DFT (r2SCAN) gives the Ge_Si defect in hexagonal Ti₅Si₃ (doped with 16.7% germanium) an electronic density of states near the Fermi level (within about 0.4 eV) of 0.639 states/eV per atom.

SevenNet-l3i5 (machine-learned potential) gives 1T-TiSe₂ (remark: doubtful: it includes the strain energy of another functional's geometry) a formation energy per atom of -1.10 eV per atom.

MACE-MPA-0 (machine-learned potential) predicts that TiGe3N4O2 in P1 has a polycrystalline shear modulus in the Voigt-Reuss-Hill approximation of 37.92 GPa, a Young's modulus (Voigt–Reuss–Hill average) of 90.24 GPa, a maximum phonon frequency at Γ (simulation cell) of 730.5 cm-1, an energy of mixing ΔE_mix (reference states: Ti₂N₂O and Ge₂N₂O, both in space group Cmc21) of 40.03 meV atom⁻¹, a Poisson's ratio from the Hill-averaged bulk and shear moduli of 0.190 and a longitudinal sound velocity v_l (polycrystalline) of 4.981 km s⁻¹.

hybrid DFT (HSE06) predicts that a sheet of BiSbTe3 in P2/m (2 layers) has a computed E_gap of 0.70 eV.

RPBE+D3(BJ) predicts that a (112̄0) slab of Hg₂SeTe in P3m1 (4.4 Å thick film) (remark: doubtful: it includes the strain energy of another functional's geometry) has a surface energy γ of 0.42 J/m².

PBE0@PBE predicts that the (001) surface of YNbO4 in P2/c (10.5 Å film) has a computed minimum direct energy gap of 6.341 eV. In the lab, bulk YNbO4 (monoclinic fergusonite, C2/c) shows a band gap of 4.55 eV (powder, UV-vis diffuse reflectance).

DFT (PBE) gives Zr4Ti2NbMoSi8 in Cm a formation energy per atom of -0.72 eV per atom.

rev-vdW-DF2 gives the Mg_Al defect (site 1 of 3) in Al₅GaAs₆ in Pmm2 (doped with 20% magnesium) a computed widest DOS gap near the Fermi level E_F of 0.949 eV and a computed E_LUMO − E_HOMO of 0.000 eV.

LAK gives LuVSe4 in I41/amd a hole effective mass m_h* harmonically averaged over directions of 0.838 m_0.

PBEsol+D3 gives the (001) surface of LiAlO2 in P41212 (14.1 Å film) an ionization potential (IP) of 6.40 eV.

DFT (PBEsol) gives the (11-20) surface of Ga2Al2As3Sb in R3m (10.2 Å film) an EA of 4.45 eV.

DFT (r2SCAN) gives SnTiCaSrO₆ in Pmmm a Ca–neighbour distance averaged over the 12 closest atoms of 2.797 angstrom.

hybrid DFT (HSE06) predicts that a thin film exposing the (112̄0) face of HgCdS₂ (t ≈ 8 Å, outermost S atoms replaced with Te) has an ionization potential (IP) of 5.95 eV.

hybrid DFT (HSE06) predicts that Sn₃MgO₄ in Pmm2 has a computed E_gap of 0.91 eV.

DFT (r2SCAN) gives a (010) slab of wolframite-type WMgO₄ in P2/c (17.3 Å thick film) an EA of 3.36 eV.

GFN1-xTB (tight binding) predicts that the neutral Si_Ge defect in SiGe in Pmma (32-atom supercell) has a computed E_LUMO − E_HOMO of 0.041 eV.